Simulation summary

orthorhombic ordered W0.5Mo0.5N (Imm2), [010] axis strained uniaxially by +2.4%
functional: SCAN
calculated band gap: 0.00 eV

cubic Li2Y (Fd-3m)
functional: DFT-PBE
enthalpy of formation: 0.10 eV/atom

hexagonal IrCuAl6 (P-6m2), 7.5 GPa
functional: DFT-r2SCAN
cell volume per atom: 14.4 Å³/atom

orthorhombic tantalum pentoxide (Ta2O5) (Cmmm)
functional: PET-MAD-S 1.6 (machine-learned potential)
cell volume per atom: 13.8 Å³/atom
experimental value: Ta2O5 (Pmmm): volume 12.73 Å³/atom (diffraction)

Sr2CaCl6 (I4/mmm)
functional: DFT-PBE
lowest Γ-point phonon frequency excluding acoustic modes (imaginary reported as negative): -58.87 cm⁻¹

orthorhombic Cs2MnSe2 (Ibam)
functional: DFT-PBEsol
magnetic moment: 1.00 μ_B/atom

monoclinic NaFe11O17 (Cm)
functional: PBE+U
enthalpy of formation: -1.70 eV/atom

trigonal TiPtSe2Te2 (P3m1), biaxially strained by +0.75% in the (0001) plane
functional: PBE+D3(BJ)
E(ε) − E(0): 1.060 meV atom⁻¹
mean in-plane normal stress in the tension-positive convention: 0.952 GPa

trigonal Hf8Al4CN3 (P-3m1), biaxially strained by +4.5% in the (0001) plane
functional: SevenNet-l3i5 (machine-learned potential)
E(ε) − E(0): 47.36 meV atom⁻¹
mean in-plane normal stress in the tension-positive convention: 10.03 GPa

ZnGeN2 (Ima2)
functional: r²SCAN+SOC
remark: doubtful: it includes the strain energy of another functional's geometry
enthalpy of formation: 0.13 eV/atom

rhombohedral ScLaBiAlO6 (R3)
functional: DFT-PBEsol
enthalpy of formation: -2.93 eV/atom

monoclinic K2Li3GaO4 (P2_1/c), biaxially strained by -0.8% in the (001) plane
functional: DFT-PBE
cell volume per atom: 12.7 Å³/atom

orthorhombic potassium chromate (K2CrO4) (Cmcm)
functional: DFT-PBEsol
Hill-averaged shear modulus GH: 12.99 GPa
aggregate Young's modulus Y (VRH): 34.05 GPa
Poisson's ratio (Voigt–Reuss–Hill average): 0.310
longitudinal wave velocity of the polycrystalline aggregate: 4.255 km/s
S-wave velocity of the polycrystalline material: 2.231 km/s

tetragonal lutetium tantalate (LuTaO4) (P-4m2)
functional: DFT-PBEsol
calculated direct band gap: 2.639 eV

trigonal In3Ga2AsN6 (P3m1)
functional: GFN1-xTB (tight binding)
Hill-averaged shear modulus GH: 15.83 GPa
aggregate Young's modulus Y (VRH): 44.67 GPa
c11: 107.2 GPa
c12: 96.40 GPa
c13: 52.80 GPa
c33: 135.5 GPa

rhombohedral ordered Ga0.5Al1.5O3 (R-3), R-3 atomic arrangement with 50% mixed pairs
functional: MACE-MPA-0+D3(BJ) (machine-learned potential)
relative energy vs. R3 ordering: 3.477 meV atom⁻¹

CaGa2HfO6 (R-3), at 3 GPa
functional: DFT-PBEsol
cell volume per atom: 12.6 Å³/atom

BaZnOS (Cmcm), +1.2% biaxial strain in the (100) plane
functional: CHGNet 0.3.0 (machine-learned potential)
E(ε) − E(0): 1.283 meV atom⁻¹
mean in-plane normal stress in the tension-positive convention: 0.796 GPa

hexagonal ordered Hf0.5Zr0.5Ni3 (P-6m2), biaxially strained by -1.5% in the (10-10) plane
functional: MS2
cell volume per atom: 12.3 Å³/atom

GeSe, sheet, +3% biaxial strain in its plane
functional: DFT-HSE06
calculated direct band gap: 1.556 eV

Rb2AgYCl6 (Fm-3m), on the lattice of Rb2AgSbCl6
functional: DFT-PBEsol
electron band mass: 0.37 mₑ

tetragonal Au8O3S (P-42m)
functional: DFT-PBE
reciprocal of the direction-averaged inverse hole effective mass: 0.243 mₑ

ZnSe (P63mc), on the lattice of ZnS
functional: PBE+D3(BJ)
remark: without LO-TO splitting
highest Γ-point phonon frequency: 283 cm⁻¹
experimental value: unstrained ZnSe (zinc blende, F-43m): highest zone-centre phonon 205 cm⁻¹ (powder, 300 K, Raman scattering)

tetragonal HfW2N3 (I4/mmm)
functional: DFT-r2SCAN
remark: doubtful
enthalpy of formation: -0.49 eV/atom